Simulation summary

At the hybrid DFT (HSE06) level, ordered ZnS0.8Te0.2 in P3m1 (uniaxially strained by -3% along [1-100]) shows a unit-cell edge length a of 3.860 Å, a c-axis length of 32.44 Å, a D_calc of 4.528 g/cm^3, a mean NN distance of 2.369 Å, a shortest Te–X distance (X in the first shell) of 2.544 Å and a maximum first-shell Te–neighbour separation r_max of 2.649 Å.
According to DFT (r2SCAN), VAu3Se4 in P-43m has a unit-cell edge length a of 6.013 Å, a D_calc of 7.315 g/cm^3 and a mean NN distance of 2.469 Å.
According to hybrid DFT (HSE06), Cd4ZnS2Se3 in R3m (under biaxial strain of +2% in the (0001) plane) has a unit-cell edge length a of 4.281 Å, a c-axis length of 51.12 Å, a D_calc of 5.010 g/cm^3, a mean NN distance of 2.562 Å, a shortest Cd–X distance (X in the first shell) of 2.545 Å and a maximum first-shell Cd–neighbour separation r_max of 2.657 Å.
At the hybrid DFT (HSE06) level, In2Ga3P2As3 in Imm2 (+1% biaxial strain in the (001) plane) shows a unit-cell edge length a of 4.099 Å, a lattice constant b of 4.118 Å, a c-axis length of 28.72 Å, a D_calc of 4.971 g/cm^3, a mean NN distance of 2.470 Å and a shortest Ga–X distance (X in the first shell) of 2.421 Å.
According to DFT (r2SCAN), Mg3ZnS3Se in R3m (under biaxial strain of +0.5% in the (11-20) plane) has a unit-cell edge length a of 4.009 Å, a c-axis length of 39.58 Å, a D_calc of 2.847 g/cm^3, a mean NN distance of 2.427 Å, a shortest Se–X distance (X in the first shell) of 2.518 Å and a maximum first-shell Se–neighbour separation r_max of 2.576 Å.
At the DFT (r2SCAN) level, AgPS in Pnma (under biaxial strain of +2.4% in the (001) plane) shows a unit-cell edge length a of 12.28 Å, a lattice constant b of 3.627 Å, a c-axis length of 5.732 Å, a D_calc of 4.446 g/cm^3, a mean NN distance of 2.191 Å and a shortest P–X distance (X in the first shell) of 2.077 Å.
At the r2SCAN+D3(BJ) level, AgC2S2O6F6 in P-1 shows a unit-cell edge length a of 4.887 Å, a c-axis length of 10.89 Å, a D_calc of 2.936 g/cm^3, a mean NN distance of 1.437 Å and an average nearest-neighbor distance around S (CN = 3) of 1.458 Å. When it is measured, a = 4.912, b = 5.114, c = 11.033 Å (on the paper's own axes).
At the DFT (PBEsol) level, InSn in P-1 shows a unit-cell edge length a of 3.261 Å, a lattice constant b of 3.360 Å, a c-axis length of 5.684 Å, a D_calc of 7.428 g/cm^3 and a mean NN distance of 3.206 Å.
At the DFT (r2SCAN) level, Cu5Rh in R32 shows a unit-cell edge length a of 4.437 Å, a c-axis length of 12.63 Å, a D_calc of 9.732 g/cm^3 and a mean NN distance of 2.553 Å.
According to DFT (r2SCAN), AlCoRu in Cmcm (under biaxial strain of +1.6% in the (001) plane) has a unit-cell edge length a of 4.284 Å, a lattice constant b of 8.837 Å, a c-axis length of 4.184 Å, a D_calc of 7.841 g/cm^3, a mean NN distance of 2.470 Å and a shortest Co–X distance (X in the first shell) of 2.466 Å.
At the DFT (r2SCAN) level, PtNi in R-3m (under biaxial strain of +1.5% in the (10-10) plane) shows a unit-cell edge length a of 2.687 Å, a c-axis length of 12.91 Å, a D_calc of 15.47 g/cm^3, a mean NN distance of 2.657 Å, a shortest Ni–X distance (X in the first shell) of 2.657 Å and a maximum first-shell Ni–neighbour separation r_max of 2.740 Å.
At the DFT (r2SCAN) level, La5Nb2O12 in C2/m shows a unit-cell edge length a of 12.99 Å, a lattice constant b of 6.095 Å, a c-axis length of 7.851 Å, a D_calc of 6.006 g/cm^3, a mean NN distance of 2.204 Å and a β (conventional cell) of 107.4 degrees.
At the DFT (r2SCAN) level, Ge8SiC in Imm2 (under biaxial strain of -2.4% in the (001) plane) shows a unit-cell edge length a of 3.747 Å, a lattice constant b of 3.750 Å, a c-axis length of 27.74 Å, a D_calc of 5.292 g/cm^3, a mean NN distance of 2.307 Å and a shortest C–X distance (X in the first shell) of 2.154 Å.
According to DFT (PBEsol), platinum silicide in C2/m has a unit-cell edge length a of 6.647 Å, a lattice constant b of 3.934 Å, a c-axis length of 5.338 Å, a D_calc of 11.61 g/cm^3, a mean NN distance of 2.376 Å and a β (conventional cell) of 113.8 degrees. Experiment gives PtSi (MnP type, Pnma) a density of 12.394 g/cm³ (X-ray density).
According to DFT (PBEsol), HgN2 in C2/m has a unit-cell edge length a of 3.398 Å, a lattice constant b of 5.747 Å, a c-axis length of 7.714 Å, a D_calc of 5.054 g/cm^3, a mean NN distance of 1.851 Å and a β (conventional cell) of 94.20 degrees.
At the DFT (r2SCAN) level, fluorite-type platinum dialuminide in Fm-3m shows a unit-cell edge length a of 5.899 Å, a D_calc of 8.059 g/cm^3, a mean NN distance of 2.554 Å and an average nearest-neighbor distance around Pt (CN = 8) of 2.554 Å. Experimentally, PtAl2 (Fm-3m) has a = 5.922 Å (cubic) and a density of 7.963 g/cm³ (X-ray).